* In2Al3P5 (#160), biaxially strained by -1% in the (0001) plane: PBEsol volume 22.0 Å³ per atom
* Au7Pd2In2 (Immm): r²SCAN volume 18.4 Å³ per atom
* YLuC3N6 (#146): HSE06 volume 15.8 Å³ per atom
* Zr4Ti2TaBi (#38): MACE-MPA-0 (machine-learned potential) volume 20.9 Å³ per atom
* CoNi7 (Fm-3m): SevenNet-0 (machine-learned potential) volume 10.8 Å³ per atom
* C22H14 (#2), at 0.5 GPa: rVV10 volume 8.8 Å³ per atom; vs experiment: C22H14 (P-1) at ambient pressure: volume = 9.94 Å³/atom (200 K, diffraction)
* In2Al3P2Sb3 (#160): r²SCAN volume 27.8 Å³ per atom
* cubic perovskite KNbO3, at 8 GPa: PBEsol volume 12.2 Å³ per atom; vs experiment: KNbO3 (P4mm) at ambient pressure: volume = 12.98 Å³/atom (diffraction)
* GaSCl (#38), biaxially strained by -0.75% in the (001) plane: r²SCAN+D3(BJ) volume 25.5 Å³ per atom
* Au8InSn2 (C2/m): LDA volume 18.2 Å³ per atom
* ZnVPO6 (Cm): PBEsol volume 11.6 Å³ per atom
* Zr5W2 (#166): HSE06 volume 20.8 Å³ per atom